First-principles data

Hf2CoPt3Si4 [P-4m2]; MACE-MPA-0 (machine-learned potential); cell volume per atom 15.1 A^3/atom
As1 Br6 Cs2 Cu1 [P4/mmm]; GGA-PBEsol; cell volume per atom 29.7 A^3/atom
Co1 Ge1 Ni1 Si1 [P2$_{1}$/m]; GGA-PBEsol; cell volume per atom 12.3 A^3/atom
Fe1 O2 Sr1 [P4/mmm]; PET-OMat-S (machine-learned potential); cell volume per atom 14.3 A^3/atom [measured: volume 13.84 Å³/atom (diffraction)]
TiCo2NiSi2 [Pmc21], -3% uniaxial strain along [100]; GGA-PBEsol; cell volume per atom 11.4 A^3/atom
ordered Zr$_{0.5}$Ti$_{0.5}$O$_{2}$ [Cmmm], uniaxial strain ∥ [001]: -1.5%; rigid-ion Morse (force field); cell volume per atom 11.5 A^3/atom
ordered W$_{0.6}$Mo$_{0.4}$ [Fmmm], -2% biaxial strain parallel to (001); GGA-PBEsol; cell volume per atom 15.2 A^3/atom
body-centered cubic metallic lead; SevenNet-l3i5 (machine-learned potential); cell volume per atom 32.0 A^3/atom [measured: Pb (Fm-3m): volume 30.33 Å³/atom (diffraction)]
zinc telluride [F$\bar{4}$3m]; GGA-PBE; cell volume per atom 29.3 A^3/atom [measured: volume 28.22 Å³/atom (diffraction)]
rutile nickel(II) fluoride [P4$_{2}$/mnm]; GGA-PBE; cell volume per atom 11.5 A^3/atom [measured: volume 11.11 Å³/atom (diffraction)]
Cd1 O6 Sc2 Sn1 [P$\bar{6}$m2], at a pressure of 3 GPa; MACE-MPA-0 (machine-learned potential); cell volume per atom 13.3 A^3/atom
ordered PbSn$_{0.5}$Ge$_{0.5}$ [P$\bar{4}$m2], uniaxial strain ∥ [110]: -3%; PET-OMAD-S (machine-learned potential); cell volume per atom 34.6 A^3/atom
B2 P1 Sb1 [P3m1]; GGA-PBE; cell volume per atom 15.0 A^3/atom
In2AlN2Sb [Imm2]; PET-OMat-S (machine-learned potential); cell volume per atom 19.6 A^3/atom
Al2 Ga1 In1 P4 [Pm], uniaxial strain ∥ [010]: -1.5%; PET-MAD-S 1.6 (machine-learned potential); cell volume per atom 21.5 A^3/atom
Ga1 In2 Sb3 [I$\bar{4}$m2], +2% biaxial strain parallel to (001); PET-OMat-S (machine-learned potential); cell volume per atom 34.9 A^3/atom
Sc2GeSiO7 [Cm]; PET-MAD-S 1.6 (machine-learned potential); cell volume per atom 12.0 A^3/atom
lutetium tantalate [I4$_{1}$/amd]; GGA-PBEsol; cell volume per atom 13.8 A^3/atom [measured: LuTaO4 (P2/c): volume 11.92 Å³/atom (diffraction)]
C1 Mo1 N1 Nb1 [C2]; rSCAN; cell volume per atom 10.6 A^3/atom
B1 Ga1 In1 Sb3 [Imm2]; PET-MAD-S 1.6 (machine-learned potential); cell volume per atom 26.7 A^3/atom
Al1 C2 Ga1 Ti6 [P4/mmm]; r2SCAN meta-GGA; cell volume per atom 14.4 A^3/atom
As1 In4 P2 Sb1 [Cm]; r2SCAN meta-GGA; cell volume per atom 28.7 A^3/atom
Ni2Cu3 [C2/m], -4.5% biaxial strain in the (001) plane; r2SCAN meta-GGA; cell volume per atom 10.6 A^3/atom
ordered Ga$_{0.5}$Al$_{0.5}$P [P3m1], uniaxial strain ∥ [11$\bar{2}$0]: -0.75%; PBE+D3; cell volume per atom 20.7 A^3/atom
PtFe5 [Cmmm]; GGA-PBE; cell volume per atom 12.6 A^3/atom
C2 Ge2 Si3 Zr1 [P3m1], at a pressure of 4 GPa; GGA-PBE; cell volume per atom 14.7 A^3/atom
Au1 In4 [Ccce], +2% biaxial strain parallel to (010); PET-MAD-S 1.6 (machine-learned potential); cell volume per atom 24.8 A^3/atom
Al2 In3 N6 Sc1 [P31m], uniaxial strain ∥ [11$\bar{2}$0]: -1.6%; PET-MAD-S 1.6 (machine-learned potential); cell volume per atom 13.4 A^3/atom
HfTi7Si8 [Pm], -1.6% uniaxial strain along [100]; r2SCAN meta-GGA; cell volume per atom 14.9 A^3/atom
Cd1 Pb1 Te2 [R$\bar{3}$m]; GGA-PBE; cell volume per atom 31.9 A^3/atom
C1 N3 Zr4 [Cmmm], uniaxial strain ∥ [001]: +1%; GGA-PBE; cell volume per atom 12.4 A^3/atom
tetragonal SRO [I4/mcm]; MACE-MPA-0 (machine-learned potential); cell volume per atom 12.5 A^3/atom [measured: SrRuO3 (Pnma): volume 12.08 Å³/atom (diffraction)]